DFT results

Q: What does PET-OMat-S (machine-learned potential) give for Co2Pd2GeSi3 (space group Pm)?
A: The atomic volume is 13.7 Å^3/atom.

Task: estimate the GFN1-xTB (tight binding) result for orthorhombic Mo₃WS₈ (space group Pmm2, no. 25) (remark: doubtful: it relaxed to a cell whose proportions differ from the given one's by over 8%).
Answer: harmonic mean of the directional hole effective masses 0.943 mₑ

Q: What does WC give for cubic ZnCd₃S₄ (space group P-43m, no. 215)?
A: The ν_VRH is 0.363, the speed of sound (longitudinal, polycrystalline) is 4.513 km/s, the transverse sound velocity vt of the polycrystalline aggregate is 2.092 km/s and the ΘD (elastic) is 245.0 K.

Q: What does GGA-PBE give for CoPdSi2 (space group P21) (-3% uniaxial strain along [010])?
A: The mean density of states in a window of roughly ±0.2 eV centred on EF is 0.408 states/eV per atom.

Q: What does PBE+D3(BJ) give for MoWS4 (space group P-6m2) (at 1 GPa)?
A: The atomic volume is 17.0 Å^3/atom.

Task: estimate the LDA result for trigonal Al₂PAs (space group P3m1, no. 156) (-2% (0001) biaxial strain).
Answer: (0001) out-of-plane strain 1.134 %

Task: estimate the PBE+D3(BJ) result for trigonal VPtS₂Se₂ (space group P-3m1, no. 164).
Answer: formation enthalpy -0.55 eV/atom

Task: estimate the PBEsol+U result for monoclinic TiSiO₄ (space group P2, no. 3) (-3% (100) biaxial strain) (remark: doubtful).
Answer: harmonic mean of the directional hole effective masses 3.123 mₑ

Task: estimate the LDA result for monoclinic Sc₃In₂Al₃N₈ (space group Cm, no. 8) (Cm-ordered, unlike-pair fraction 67%) (remark: doubtful: it includes the strain energy of another functional's geometry).
Answer: formation enthalpy -1.33 eV/atom

Task: estimate the HSE06@PBE result for an atomically thin sheet of GeAsSe (uniaxially strained in-plane by -1%, normal to a shortest lattice vector).
Answer: calculated direct band gap 2.573 eV

Q: What does GGA-PBE give for tetragonal SrCaHf₂O₆ (space group P4/mmm, no. 123) (remark: without LO-TO splitting)?
A: The highest Γ-point phonon frequency is 801 cm^-1.

Task: estimate the LDA result for Hf2ZrTiO8 (space group Cmmm) (+1.2% biaxial strain in the (010) plane).
Answer: calculated VBM–CBM gap 2.43 eV

Task: estimate the PW91 result for cubic InAlO₃ (space group Pm-3m, no. 221) (same cell size and shape as YAlO₃).
Answer: mean density of states in a window of roughly ±0.2 eV centred on EF 0.266 states/eV per atom

Q: What does LDA give for L21 Ni₂CuSn?
A: The mean density of states in a window of roughly ±0.2 eV centred on EF is 0.510 states/eV per atom and the Fermi velocity averaged over the Fermi surface is 6.537 10⁵ m/s.

Q: What does MACE-MPA-0 (machine-learned potential) give for monoclinic TaMo₃ (space group P2/m, no. 10)?
A: The atomic volume is 16.3 Å^3/atom.

Task: estimate the GGA-PBE result for cubic Laves phase LaNi₂ (+1% (111) biaxial strain).
Answer: cell length a 7.400 Å, mass density 8.405 g/cm3, mean NN distance 2.742 Å, shortest La–neighbor distance in the first coordination shell 3.029 Å, first-shell La bond distance (max.) 3.209 Å and (111) out-of-plane strain -1.024 %
Experiment gives unstrained LaNi2 (C15, Fd-3m) a = 7.34 Å.

Q: What does PBE+D3(BJ) give for monoclinic InAl₃P₂As₂ (space group Pm, no. 6) (+1.6% (001) biaxial strain)?
A: The calculated VBM–CBM gap is 1.18 eV.

Task: estimate the SevenNet-0 (machine-learned potential) result for monoclinic TaNb₅C₃N₃ (space group Cm, no. 8).
Answer: modulus of rigidity (Hill average) 113.0 GPa and Young's modulus (Voigt–Reuss–Hill average) 300.7 GPa

Task: estimate the PET-MAD-S 1.6 (machine-learned potential) result for orthorhombic Si₃Ge₂Sn (space group Imm2, no. 44).
Answer: atomic volume 23.3 Å^3/atom

Q: What does r²SCAN give for GaAlN2 (space group P4/mmm)?
A: The calculated VBM–CBM gap is 1.75 eV.

Task: estimate the GGA-PBEsol result for Pb7Bi4Se13 (space group C2/m).
Answer: harmonic mean of the directional hole effective masses 1.139 mₑ

Q: What does GGA-PBE give for orthorhombic HfSi (space group Cmmm, no. 65)?
A: The mass density is 9.709 g/cm3, the mean NN distance is 2.722 Å, the cell length a is 3.894 Å, the b is 4.771 Å, the unit-cell edge length c is 3.803 Å and the smallest separation between any hafnium atom and another atom is 2.722 Å.
Experiment gives HfSi (FeB type, Pnma) a density of 10.27 g/cm³.

Q: What does rigid-ion Morse (force field) give for cubic Ca₂TiSiO₆ (space group Fm-3m, no. 225) (+4.5% equibiaxial strain in (001), other strain components zero)?
A: The energy relative to the unstrained structure is 50.31 meV/atom and the mean in-plane stress σ∥ (positive = tensile) is 15.02 GPa.

Task: estimate the GGA-PBE result for tetragonal Li₅AgO₂S (space group P4/mmm, no. 123).
Answer: effective mass of electrons 0.76 mₑ

Q: What does GGA-PBEsol give for monoclinic Sn₂PbSiGe₄ (space group Pm, no. 6)?
A: The mean density of states in a window of roughly ±0.2 eV centred on EF is 0.088 states/eV per atom.

Q: What does GGA-PBEsol give for rutile GeO2 (space group P42/mnm) (+1.5% uniaxial strain along [001])?
A: The energy relative to the unstrained structure is 2.553 meV/atom and the axial stress under uniaxial loading (tensile positive) is 5.867 GPa.

Task: estimate the PET-OMAD-S (machine-learned potential) result for hexagonal Pt₆SnSi₂ (space group P-62m, no. 189) (remark: without LO-TO splitting).
Answer: highest Γ-point phonon frequency 372 cm^-1

Task: estimate the MACE-MPA-0 (machine-learned potential) result for monoclinic NaP₂BiSe₆ (space group P2₁, no. 4) (+1% (001) biaxial strain).
Answer: energy relative to the unstrained structure 0.374 meV/atom and mean in-plane stress σ∥ (positive = tensile) 0.215 GPa

Task: estimate the r²SCAN result for hexagonal Na₂SeO (space group P-6m2, no. 187).
Answer: calculated direct band gap 0.661 eV

Task: estimate the GGA-PBEsol result for Ba2ZrTiO6 (space group Pmm2) (at 9 GPa).
Answer: atomic volume 13.1 Å^3/atom

Q: What does GGA-PBEsol give for SiGeN2O (space group P21)?
A: The calculated direct band gap is 3.814 eV.

Task: estimate the revPBE result for rhombohedral LaSb₅O₁₂ (space group R-3m, no. 166) (-2.4% (0001) biaxial strain).
Answer: atomic volume 15.0 Å^3/atom
In experiments on unstrained LaSb5O12 (R-3m), the volume is 13.96 Å³/atom (293 K, diffraction).